We ran hybrid DFT (HSE06) on dialuminum trisulfide in #167 and found that its calculated direct gap E_g^dir is 3.72 eV, its ρ_calc is 2.91 g cm⁻³ and its energy above the lowest-energy combination of other phases is 37 meV per atom. Measurements on it find a density of 2.36 g/cm³ (γ). Measurements on Al2S3 (α, P61) find a band gap of 4.1 eV (300 K). We ran r2SCAN+rVV10 on orthorhombic GeS in Pnma and found that its calculated direct gap E_g^dir is 1.29 eV. When GeS (Pnma) is measured, the smallest direct gap is 1.6 eV (single crystal, room-temperature absorption). When SnIrSe in P21/c is calculated with hybrid DFT (HSE06), the calculated direct gap E_g^dir is 1.37 eV. We ran hybrid DFT (HSE06) on CuGaGeS4 in I-4 and found that its calculated direct gap E_g^dir is 2.16 eV, its ρ_calc is 3.89 g cm⁻³ and its energy above the lowest-energy combination of other phases is 33 meV per atom. When CuGaGeS4 (tetragonal) is measured, the density is 3.88 g/cm³ (calculated from lattice parameters, X-ray). When CsTlCaO3 in #63 is calculated with DFT (r2SCAN), the calculated direct gap E_g^dir is 2.35 eV. When BiTa2O6F in #74 is calculated with hybrid DFT (HSE06), the calculated direct gap E_g^dir is 3.81 eV. When AlGeTe3 in R-3 is calculated with hybrid DFT (HSE06), the calculated direct gap E_g^dir is 1.79 eV and the calculated band gap with SOC is 1.49 eV. We ran hybrid DFT (HSE06) on calcium gallium sulfide in #14 and found that its calculated direct gap E_g^dir is 3.54 eV, its ρ_calc is 3.18 g cm⁻³ and its energy above the lowest-energy combination of other phases is -35 meV per atom. In experiments on CaGa2S4 (orthorhombic, Fddd), the band gap is 4.2 eV. We ran hybrid DFT (HSE06) on ordered Cd0.8Zn0.2Te in #160 and found that its calculated direct gap E_g^dir is 1.51 eV, its ρ_calc is 5.62 g cm⁻³ and its energy above the lowest-energy combination of other phases is 12 meV per atom. Measurements on Cd0.8Zn0.2Te (alloy, F-43m) find an optical gap of 1.57 eV (300 K, transmission cut-on energy, optical transmission). We ran hybrid DFT (HSE06) on monoclinic SiP2O7 in P21/c and found that its calculated direct gap E_g^dir is 8.33 eV. When Ba2ZnTeO6 in #166 is calculated with hybrid DFT (HSE06), the calculated direct gap E_g^dir is 3.89 eV. When Ca6SnO8 in #225 is calculated with hybrid DFT (HSE06), the calculated direct gap E_g^dir is 4.92 eV. We ran hybrid DFT (HSE06) on Zn3WN4 in #31 and found that its calculated direct gap E_g^dir is 4.04 eV, its ρ_calc is 7.36 g cm⁻³ and its energy above the lowest-energy combination of other phases is -126 meV per atom. When PbGe2O6 in #162 is calculated with hybrid DFT (HSE06), the calculated direct gap E_g^dir is 1.74 eV. We ran hybrid DFT (HSE06) on Ba4Nb2O9 in P63/m and found that its calculated direct gap E_g^dir is 5.16 eV. When Ba2AgCoN2 in #47 is calculated with hybrid DFT (HSE06), the calculated direct gap E_g^dir is 0.68 eV. When Zn3Se2S in #9 is calculated with r2SCAN+rVV10, the calculated direct gap E_g^dir is 2.11 eV. We ran DFT (r2SCAN) on Y2MoO6 in P2/c and found that its calculated direct gap E_g^dir is 2.85 eV. When Rb2Zn3SiAs4 in #21 is calculated with hybrid DFT (HSE06), the calculated direct gap E_g^dir is 0.91 eV. We ran hybrid DFT (HSE06) on Ga2AlN3 in Cmc21 and found that its calculated direct gap E_g^dir is 4.02 eV, its calculated band gap with SOC is 4.02 eV, its ρ_calc is 5.23 g cm⁻³ and its energy above the lowest-energy combination of other phases is 2 meV per atom. In experiments on Ga2AlN3 (alloy, P63mc), the band gap is 4.09 eV (film, photoluminescence peak). When Ti2VO5 in #11 is calculated with r2SCAN+U, the calculated direct gap E_g^dir is 0.56 eV. When CaBe2N2 in #140 is calculated with hybrid DFT (HSE06), the calculated direct gap E_g^dir is 3.83 eV. When AgBiCr2O8 in #82 is calculated with HSE06+D3, the calculated direct gap E_g^dir is 2.68 eV, the ρ_calc is 6.20 g cm⁻³ and the energy above the lowest-energy combination of other phases is 56 meV per atom. When CaMn2Bi2 in #164 is calculated with hybrid DFT (HSE06), the calculated direct gap E_g^dir is 1.15 eV. When YInS3 in #19 is calculated with DFT (r2SCAN), the calculated direct gap E_g^dir is 2.20 eV. We ran r2SCANh on Cs3IO5 in P4/nmm and found that its calculated direct gap E_g^dir is 3.27 eV, its calculated band gap with SOC is 3.28 eV, its ρ_calc is 5.02 g cm⁻³ and its energy above the lowest-energy combination of other phases is 13 meV per atom. We ran hybrid DFT (HSE06) on Th2(CN2)N2 in #164 and found that its calculated direct gap E_g^dir is 3.14 eV and its calculated band gap with SOC is 3.08 eV. When K6Pb2O5 in #2 is calculated with hybrid DFT (HSE06), the calculated direct gap E_g^dir is 3.08 eV. When langasite-type barium tantalum gallium silicate is calculated with hybrid DFT (HSE06), the calculated direct gap E_g^dir is 5.74 eV, the calculated band gap with SOC is 5.62 eV, the ρ_calc is 5.46 g cm⁻³ and the energy above the lowest-energy combination of other phases is -17 meV per atom. When zinc aluminum telluride in #82 is calculated with r2SCANh, the calculated direct gap E_g^dir is 2.69 eV, the calculated band gap with SOC is 2.40 eV, the ρ_calc is 4.82 g cm⁻³ and the energy above the lowest-energy combination of other phases is -15 meV per atom. In experiments on ZnAl2Te4 (I-4), the density is 4.9 g/cm³. When cadmium(II) telluride is calculated with hybrid DFT (HSE06), the calculated direct gap E_g^dir is 1.57 eV. Experimentally, CdTe (F-43m) has a band gap of 1.5 eV (single crystal, 300 K, photoacoustic absorption edge). When dilithium acetylide in #71 is calculated with hybrid DFT (HSE06), the calculated direct gap E_g^dir is 4.76 eV, the ρ_calc is 1.36 g cm⁻³ and the energy above the lowest-energy combination of other phases is 24 meV per atom. As measured, Li2C2 (Immm) has a density of 1.3 g/cm³ (orthorhombic).